DFT results

hybrid DFT (HSE06) run on SrPbTi2O6 [Pmm2], +2.4% biaxial strain in the (100) plane finished: theoretical bandgap energy = 3.31 eV [observed: Pb0.5Sr0.5TiO3 (alloy): optical gap = 3.55 eV (film)]
hybrid DFT (HSE06) run on tin selenide, 2D sheet finished: theoretical bandgap energy = 1.44 eV
mBJ run on Ge5Si [Imm2], +1.5% biaxial strain in the (001) plane finished: theoretical bandgap energy = 0.83 eV
hybrid DFT (HSE06) run on ordered Mg0.5Cd0.5S [P4/mmm] finished: theoretical bandgap energy = 1.23 eV
DFT (r2SCAN) run on In3As2Sb [Pm] finished: theoretical bandgap energy = 0.00 eV
DFT-LDA run on ordered Cs0.5Rb0.5InBr0.5Cl2.5 [Imm2] finished: theoretical bandgap energy = 1.02 eV
GW (G₀W₀@PBE) run on MoSeTe [P-6m2], -2.25% biaxial strain in the (0001) plane finished: theoretical bandgap energy = 0.84 eV
GLLB-SC run on ordered W0.5Mo0.5Se1.5Te0.5 [P3m1], -0.75% uniaxial strain along [11-20] finished: theoretical bandgap energy = 1.12 eV
DFT (PBEsol) run on CuAu-ordered Ga0.5Al0.5N, -2% uniaxial strain along [001] finished: theoretical bandgap energy = 2.87 eV
DFT (PBE) run on Mn2Fe3 [C2/m] finished: theoretical bandgap energy = 0.00 eV
vdW-DF-cx run on CoAgBi4 [P21/c] finished: theoretical bandgap energy = 0.00 eV
DFT (PBE) run on K4BePAs [R3m], +1.12% shear strain between [1-100] and [0001] finished: theoretical bandgap energy = 0.99 eV
HSE06@PBE run on ordered SnS1.25Se0.75 [R3m], +1.6% biaxial strain in the (0001) plane finished: theoretical bandgap energy = 1.33 eV [observed: unstrained SnS1.25Se0.75 (alloy, P-3m1): optical gap = 1.71 eV (300 K, piezoreflectance)]
DFT (PBE) run on NaLaZr2O6 [Pmma], +3.6% biaxial strain in the (010) plane finished: theoretical bandgap energy = 3.41 eV
PBE+D3(BJ) run on rutile SnO2 [P42/mnm], +1% biaxial strain in the (001) plane finished: theoretical bandgap energy = 0.86 eV [observed: unstrained SnO2 (rutile, P42/mnm): band gap = 3.7 eV (0 K)]
GW (G₀W₀@LDA) run on zinc-blende cadmium selenide [F-43m] finished: theoretical bandgap energy = 1.02 eV [observed: band gap = 1.7 eV (sphalerite, 300 K, direct)]
LAK run on HfRhGe [P-62m], at 2 GPa finished: theoretical bandgap energy = 0.00 eV
PBE+SOC run on CsCdI2Br [C2] finished: theoretical bandgap energy = 1.09 eV
PBE0@PBE run on ordered In0.5Ga0.5N [P3m1] finished: theoretical bandgap energy = 1.72 eV [observed: In0.5Ga0.5N (alloy, wurtzite, P63mc): band gap = 1.75 eV (film, 295 K, optical absorption)]
DFT (r2SCAN) run on ordered Hf0.25Zr0.25Ti0.5O2 [P422], -3% uniaxial strain along [110] finished: theoretical bandgap energy = 3.32 eV
PBE0 run on Ti3SiO8 [Cmmm], on the lattice of Sn3SiO8 finished: theoretical bandgap energy = 3.64 eV
PBE0@PBE run on Rb2SrPbBr6 [P2_1/c], -3.6% uniaxial strain along [100], other dimensions held finished: theoretical bandgap energy = 3.99 eV
PBE0 run on wurtzite-stannite copper cadmium germanium sulfide finished: theoretical bandgap energy = 2.45 eV [observed: band gap = 2.05 eV (orthorhombic wurtzite-like, quoted from earlier experiment)]
HSE06@PBE run on Al4PAs3 [Pmm2], +1% biaxial strain in the (001) plane finished: theoretical bandgap energy = 1.99 eV
PBE+U run on cubic strontium stannate [Pm-3m] finished: theoretical bandgap energy = 1.05 eV [observed: SrSnO3 (Pnma): band gap = 4.0 eV (approximate value)]
DFT (PBEsol) run on Si5C [I-4m2], +1% uniaxial strain along [001] finished: theoretical bandgap energy = 0.00 eV
hybrid DFT (HSE06) run on boron nitride [P-6m2], +1% biaxial strain in the (0001) plane finished: theoretical bandgap energy = 5.64 eV [observed: unstrained BN (P-6m2): optical gap = 6.04 eV (deep-UV cryogenic micro-photoluminescence of the exciton)]
PBE+D3(BJ) run on ordered Hf0.25Zr0.25Ti0.5Se2 [Pmm2] finished: theoretical bandgap energy = 0.00 eV
HSE06@PBE run on Mg2OsH6 [Fm-3m], -1.5% biaxial strain in the (111) plane finished: theoretical bandgap energy = 4.64 eV
GFN1-xTB (tight binding) run on Pt2SSe3, sheet, +2.4% biaxial strain in its plane finished: theoretical bandgap energy = 1.01 eV
DFT-LDA run on MnCuTi2O6 [R3] finished: theoretical bandgap energy = 0.00 eV
hybrid DFT (HSE06) run on zinc indium selenide [I-4] finished: theoretical bandgap energy = 1.95 eV [observed: band gap = 1.82 eV]